First-principles data

| Formula | Space group | System | measured | Functional | Ionization energy [eV] |
|---|---|---|---|---|---|
| CaSnO3 | Pnma | (010) surface, ending in O over Sn, from the bulk band edges | CaSnO3 (Pnma): ionisation energy 8.207 eV (film, 17 nm, in situ UPS) | HSE06 | 7.38 |
| IrPtSr₂O₆ | C2/m, no. 12 | (100) surface plane, top layer Sr, then O, from the bulk band edges | - | HSE06 | 2.47 |
| CuRbO₂ | Cmcm, no. 63 | (010) surface plane, top layer Rb, then 2 O, from the bulk band edges | - | r2SCAN | 3.18 |
| Hf2Ru3Sb2 | R3m | (01-12) surface, ending in 2 Sb over 2 Ru, from the bulk band edges | - | HSE06 | 4.61 |